Mg3ZnO4 [C2/m], -1.6% biaxial strain in the (010) plane by DFT-PBEsol => calculated smallest direct gap 3.806 eV
monoclinic Ir$_{3}$Rb$_{2}$CsS$_{6}$ [Cm, No. 8] by r²SCAN-L => calculated smallest direct gap 1.555 eV
tetragonal Al$_{2}$ScInSb$_{4}$ [I$\bar{4}$, No. 82] by DFT-HSE06 => calculated smallest direct gap 1.663 eV, hole mass (harmonic mean over directions) 0.433 m_e
wurtzite-derived Mg$_{2}$SbN$_{3}$ by r²SCANh => calculated smallest direct gap 2.644 eV
orthorhombic K$_{4}$IBrCl$_{2}$F$_{4}$ [Amm2, No. 38] by ωB97X => calculated smallest direct gap 8.380 eV
monoclinic SnCdCu$_{2}$SeTe$_{3}$ [Cm, No. 8], uniaxial [010] strain of +3% by DFT-HSE06 => calculated smallest direct gap 0.612 eV, energy relative to the unstrained cell 4.576 meV/atom, uniaxial stress, positive in tension 1.670 GPa
AuAlS2 [P3m1] by DFT-HSE06 => calculated smallest direct gap 2.421 eV, hole mass (harmonic mean over directions) 0.542 m_e
tetragonal ordered BeS$_{0.5}$Se$_{0.5}$ [P$\bar{4}$m2, No. 115], pressure: 3 GPa by DD-r²SCANH => calculated smallest direct gap 4.103 eV
tetragonal VTlK$_{2}$Se$_{4}$ [I$\bar{4}$2m, No. 121] by DFT-HSE06 => calculated smallest direct gap 2.195 eV
trigonal ordered Mg$_{0.125}$Zn$_{0.875}$O [P3m1, No. 156], (0001) biaxial strain, ε = -3% by rVV10 => calculated smallest direct gap 0.923 eV
NaAgCdGeSe4 [I-4], +1% uniaxial strain along [100] by DFT-PBEsol => calculated smallest direct gap 0.731 eV
monoclinic ScInCu$_{2}$O$_{4}$ [P2/m, No. 10], with the lattice vectors of Cu$_{2}$InAlO$_{4}$ by WC => calculated smallest direct gap 1.711 eV
orthorhombic CaRbCsFI$_{3}$ [Imm2, No. 44] by DFT-HSE06 => calculated smallest direct gap 4.528 eV
monoclinic AlGa$_{4}$InNP$_{5}$ [Cm, No. 8] by LC-ωPBE+SOC => calculated smallest direct gap 5.481 eV
tetragonal sodium bromide (NaBr) [P4$_{2}$/mnm, No. 136] by sX-LDA => calculated smallest direct gap 4.784 eV; vs observed: NaBr (NaCl structure, Fm-3m): band gap = 7.5 eV
wurtzite boron nitride by QSGW => calculated smallest direct gap 10.94 eV; vs observed: BN (hexagonal layered, P63/mmc): smallest direct gap = 6.36 eV (film, 300 K, photocurrent excitation spectroscopy)
BSi2As [I-42d], -0.75% biaxial strain in the (001) plane by PBE0 (remark: doubtful) => calculated smallest direct gap 1.274 eV
trigonal NaKTeBr$_{6}$ [P312, No. 149], uniaxial [11$\bar{2}$0] strain of -0.5% by B3PW91 => calculated smallest direct gap 3.727 eV
SiSn [P63mc], -2% biaxial strain in the (0001) plane by DFT (LDA) => calculated smallest direct gap 0.644 eV
trigonal ordered Mg$_{0.5}$Zn$_{0.5}$S$_{0.25}$Se$_{0.75}$ [P3m1, No. 156], uniaxial [11$\bar{2}$0] strain of +1% by DFT-HSE06 => calculated smallest direct gap 2.655 eV
GaNbO4 [F-43m] by DSH => calculated smallest direct gap 9.236 eV
cubic Zn$_{3}$BeTe$_{4}$ [P$\bar{4}$3m, No. 215], (111) biaxial strain, ε = +0.75% by DFT-HSE06 => calculated smallest direct gap 2.615 eV
YNbS4 [P2/c], on the lattice of LaNbS4 by DFT-PBEsol => calculated smallest direct gap 0.908 eV
monoclinic ordered Ga$_{0.6}$Al$_{0.4}$As$_{0.6}$P$_{0.4}$ [Cm, No. 8], under +1.5% shear between [001] and [010] by GW (G₀W₀@PBEsol) => calculated smallest direct gap 1.965 eV
rhombohedral As$_{2}$SSe$_{2}$ [R$\bar{3}$m, No. 166], (0001) biaxial strain, ε = +1.5% by r²SCAN+D3(BJ) => calculated smallest direct gap 0.521 eV
trigonal Al$_{2}$GaP$_{2}$As [P3m1, No. 156], uniaxial [11$\bar{2}$0] strain of -1% by AK13 => calculated smallest direct gap 2.525 eV
tetragonal TaRuVO$_{6}$ [P4$_{2}$nm, No. 102] by DFT-HSE06 (remark: doubtful) => calculated smallest direct gap 1.079 eV, largest spin moment on one atom 0.956 μB
monoclinic AgNaF$_{2}$ [P2$_{1}$/m, No. 11], uniaxial [100] strain of +2% by evGW@r²SCAN => calculated smallest direct gap 4.924 eV
hexagonal silicon dioxide (SiO$_{2}$) [P6$_{3}$22, No. 182] by rev-vdW-DF2 => calculated smallest direct gap 6.006 eV; vs observed: SiO2 (P42/mnm): optical gap = 8.75 eV (single crystal, 290 K, optical absorption threshold)
Al4PAs3 [Pmm2], -4.5% uniaxial strain along [001] by GW (G₀W₀@r²SCAN) => calculated smallest direct gap 1.863 eV
MgCu2Te2 [R-3m] by HSE12s => calculated smallest direct gap 1.665 eV
orthorhombic barium silicide by DD-r²SCANH => calculated smallest direct gap 1.569 eV; vs observed: BaSi2 (Pnma): smallest direct gap = 1.39 eV (film, 500 nm, 295 K, direct absorption edge from photocurrent spectrum)